Calculated properties

With PBEsol, we obtain for In$_5$GaN$_5$As in Cm (+2% (001) biaxial strain, out-of-plane dimension fixed) a calculated band gap E$_g$ of 0.00 eV.
Calculations on NbV$_4$Rh intermetallic in F$\bar{4}$3m with PET-OMat-S (machine-learned potential) yield a polycrystalline longitudinal elastic wave velocity v$_l$ of 5.865 km s⁻¹, a polycrystalline shear wave velocity of 2.812 km s⁻¹ and a Debye temperature (elastic) of 386.7 K.
Calculations on hafnium zirconium tantalum selenide (HfZrTaSe$_6$) in P3m1 (ε$_{biax}$ = -0.5% in the (0001) plane) with OFR2 yield an average DOS within approximately ±0.2 eV of the Fermi level of 0.315 states/eV per atom.
With HSE06, we obtain for indium gallium aluminum antimonide (InGaAlSb$_3$) in Cm ([001] axis strained uniaxially by -1.5%) an elastic strain energy of 1.195 meV per atom and a uniaxial stress (+ tensile, − compressive) of -0.823 GPa.
With r²SCAN, we obtain for Cd$_2$SSe in P3m1 (shear strain of +3.38% between the [11$\bar{2}$0] and [1$\bar{1}$00] directions) an effective mass of electrons of 0.12 mₑ.
With TASK, we obtain for GeIF$_3$ in Cmc2$_1$ (pressurized to 3 GPa) an effective mass of electrons of 0.80 mₑ.
With rVV10, we obtain for hafnium tantalum zirconium sulfide (Hf$_2$TaZrS$_8$) in P3m1 a mean atomic volume of 22.1 Å³ per atom.
With PET-OMAD-S (machine-learned potential), we obtain for BaLi2GeS4 in I-42m a K$_0$ of 41 GPa.
Calculations on francium lithium mercury sulfide (FrLiHgS$_2$) in I$\bar{4}$m2 (in the FrLiHgSe$_2$ lattice) with r²SCAN yield an effective mass of electrons of 0.21 mₑ.
With LDA, we obtain for FePdNi$_6$ intermetallic in P4/mmm an average DOS within approximately ±0.2 eV of the Fermi level of 1.266 states/eV per atom, a spin polarization near the Fermi level of -63.45 %, a G$_H$ of 104.5 GPa, a Young's modulus (Voigt–Reuss–Hill average) of 274.7 GPa, an elastic stiffness constant C$_{11}$ of 409.4 GPa and an elastic stiffness constant C$_{12}$ of 128.1 GPa.
With HSE06, we obtain for Ti$_2$TaNbNi$_2$Ga$_{10}$ in I4/mmm an average DOS within approximately ±0.4 eV of the Fermi level of 0.510 states/eV per atom.
With PBEsol, we obtain for Ca$_2$Co$_2$SiN in Immm (ε$_{biax}$ = -0.5% in the (010) plane) a mean atomic volume of 16.0 Å³ per atom.
With r²SCAN, we obtain for cubic KNbO$_3$ (remark: doubtful) a directional harmonic mean hole mass ⟨1/m$_h$*⟩⁻¹ of 1.474 mₑ.
Calculations on PdAuSb2 in P-3m1 (at 2 GPa) with r²SCAN yield a K$_0$ of 111 GPa.
Calculations on In$_6$GaAs$_6$Sb in R3m (ε$_{biax}$ = +2.4% in the (0001) plane) with HSE06 yield a calculated band gap E$_g$ of 0.00 eV.
With LDA, we obtain for MnFe$_2$Sn$_3$ intermetallic in Cmmm a magnetic moment of 0.95 μB per atom.
Calculations on hexagonal SrNiO$_3$ in P6$_3$/mmc (ε = +3% along [1$\bar{1}$00], all other strain components zero) with PET-OMat-S+D3(BJ) (machine-learned potential) yield an elastic strain energy of 5.766 meV per atom and a uniaxial stress (+ tensile, − compressive) of 4.966 GPa.
Calculations on MnZn$_2$ intermetallic in P4/mmm with PBEsol (remark: not the ground state) yield an average DOS within approximately ±0.2 eV of the Fermi level of 0.773 states/eV per atom, an average Fermi velocity of 3.753 10⁵ m/s, a spin polarization near the Fermi level of -54.57 %, a G$_H$ of 39.67 GPa, a Young's modulus (Voigt–Reuss–Hill average) of 102.3 GPa and an elastic stiffness constant C$_{11}$ of 149.5 GPa.
Calculations on yttrium scandium gallium selenide (Y$_3$ScGa$_2$Se$_6$) in Cm with r²SCAN yield a mean atomic volume of 24.3 Å³ per atom.
Calculations on zirconium niobium chromium nitride (Zr$_2$Nb$_3$CrN$_6$) in P3m1 (ferromagnetic) with r²SCAN yield an enthalpy of formation of -1.31 eV/atom.
Calculations on GeSe in P6$_3$/mmc with HISS yield a mean atomic volume of 22.5 Å³ per atom. Measurements on GeSe (Pnma) find a volume of 22.57 Å³/atom (diffraction).
With HSE06, we obtain for aluminum tin oxide (AlSnO$_3$) in P$\bar{3}$1m a calculated direct gap E$_g$,dir of 3.468 eV.
Calculations on erbium nickel arsenide (ErNiAs) in F$\bar{4}$3m with r²SCAN yield a G$_H$ of 55.95 GPa, a Young's modulus (Voigt–Reuss–Hill average) of 143.8 GPa, an elastic stiffness constant C$_{11}$ of 205.7 GPa, an elastic stiffness constant C$_{12}$ of 64.53 GPa, an elastic stiffness constant C$_{44}$ of 47.88 GPa and a maximum spin magnetic moment on a single atom of 2.950 Bohr magnetons.
Calculations on Br in Cmce (pressurized to 4 GPa) with r2SCAN+D3(BJ) yield a mean atomic volume of 26.1 Å³ per atom. In the lab, Br (Cmce) at ambient pressure shows a volume of 32.99 Å³/atom (170 K, diffraction).